* monoclinic CsAlI$_4$ (cesium tetraiodoaluminate) (P2$_1$/m): r2SCAN+rVV10 density 4.13 g/cm³, energy above competing phases 15 meV/atom, cohesive energy 2.89 eV/atom
* cubic SrSO$_4$ (strontium sulfate) (F$\bar{4}$3m): DFT-r2SCAN formation energy -2.17 eV/atom; vs experiment: SrSO4 (celestite, Pnma): formation enthalpy -345.3 kcal/mol (298 K)
* Dion–Jacobson rubidium lanthanum tantalate: r2SCAN+rVV10 bulk modulus 92 GPa
* hexagonal K$_2$PtC$_2$ (P6$_3$/mmc): DFT-r2SCAN net magnetic moment 0.00 μB/atom
* orthorhombic KNiBr$_3$ (Pnma): a test of r2SCAN+U+rVV10's magnetic order (no splitting calculated) mean altermagnetic splitting in HSE06 0.000 eV
* monoclinic Rb$_2$CoFeO$_4$ (Pc), transition: Curie: r2SCAN linear response Curie-Weiss temperature by linear response -1284 K, magnon bandwidth by linear response 211 meV, spin-wave stiffness by linear response 3148 meV Å²
* orthorhombic ThMoB$_4$ (Cmmm): DFT-PBE volume 11.4 Å³/atom; vs experiment: volume 11.35 Å³/atom (diffraction)
* rhombohedral Mn$_2$FeO$_3$F (R$\bar{3}$m): r2SCAN+U density 4.69 g/cm³, energy above competing phases 63 meV/atom
* cubic Mn4Cu3CeO12 (Im-3, #204): DFT-r2SCAN formation energy -1.93 eV/atom
* orthorhombic GdLuCu$_2$Ge$_2$ (Pmn2$_1$): DFT-r2SCAN bulk modulus 93 GPa
* BiTeCl (P63mc): r2SCAN with spin-orbit coupling share of the conduction edge's spins on one axis in r2SCAN 50 %, valley splitting of the valence edge in r2SCAN 0.000 meV
* tetragonal Cu$_3$Co$_3$O$_8$ (P$\bar{4}$m2): r2SCAN+U net magnetic moment 0.43 μB/atom
* W2CoNiSi2 (Amm2): DFT-r2SCAN bulk modulus 297 GPa
* cubic La$_3$Cu$_3$Bi$_4$ (I$\bar{4}$3d): DFT-HSE06 volume 25.5 Å³/atom
* LaYS2 (R-3m): DFT-PBE density 5.23 g/cm³, energy above competing phases -5 meV/atom, cohesive energy 5.74 eV/atom, states at Fermi level 0.52 per eV per atom
* cubic Cs$_2$AgWCl$_6$ (Fm$\bar{3}$m): r2SCAN+rVV10 volume 27.2 Å³/atom
* LuSc3O6 (C2/c): DFT-PBE density 5.08 g/cm³, energy above competing phases 106 meV/atom, cohesive energy 6.96 eV/atom
* tetragonal CaYRh$_2$ (P4/mmm): DFT-r2SCAN density 7.00 g/cm³, energy above competing phases 18 meV/atom, cohesive energy 4.89 eV/atom, states at Fermi level 0.34 per eV per atom
* rhombohedral RuIrZn$_2$ (R$\bar{3}$m): DFT-r2SCAN shear modulus 85 GPa, Young's modulus 225 GPa
* orthorhombic CaCuO$_2$ (Cmcm): DFT-PBEsol volume 12.3 Å³/atom
* tetragonal In$_2$ZrI$_6$ (P4/mnc): r2SCAN+rVV10 density 5.13 g/cm³, energy above competing phases 30 meV/atom, cohesive energy 3.03 eV/atom
* trigonal Na$_3$CrF$_6$ (sodium hexafluorochromate(III)) (P$\bar{3}$1c): r2SCAN+U volume 13.4 Å³/atom; vs experiment: Na3CrF6 (P21/c): volume 12.39 Å³/atom (diffraction)
* orthorhombic CoFeMn4Ge4 (Pmm2, #25): DFT-r2SCAN volume 14.3 Å³/atom
* monoclinic PdCl$_2$ (palladium(II) chloride) (C2/m): r2SCAN+rVV10 density 4.31 g/cm³, energy above competing phases 41 meV/atom, cohesive energy 3.03 eV/atom; vs experiment: PdCl2 (phase not stated): density 4 g/cm³ (291 K), cohesive energy 2.83 eV per atom (heats of formation)
* orthorhombic CrGdC2 (Amm2, #38): DFT-r2SCAN largest atomic moment 6.96 μB, magnetisation 0.00 T, size of the spin polarisation at Fermi level 0.0 %, lead of parallel spins over the best other order -69 meV per magnetic atom
* cubic Lu$_6$AgC$_2$Bi (Fm$\bar{3}$m): DFT-r2SCAN formation energy -0.58 eV/atom
* CrIr2O6 (P42/mnm): r2SCAN+U bulk modulus 266 GPa
* tetragonal LiFeO$_2$ (lithium iron(III) oxide) (P4$_1$2$_1$2): DFT-r2SCAN volume 11.4 Å³/atom
* Ca2(C2O4)Cl2·2H2O (C2/m): r2SCAN+rVV10 volume 11.5 Å³/atom; vs experiment: volume 11.88 Å³/atom (diffraction)
* orthorhombic BaAgCuTe$_2$ (Pnma): DFT-HSE06 theoretical least direct gap 1.60 eV
* GeO2 (P41212): r2SCAN+rVV10 bulk modulus 24 GPa; vs experiment: GeO2 (amorphous): bulk modulus 23 GPa
* hexagonal ThFe$_2$Ni$_3$ (P6/mmm): DFT-r2SCAN density 9.92 g/cm³, energy above competing phases 90 meV/atom, cohesive energy 5.03 eV/atom, states at Fermi level 0.71 per eV per atom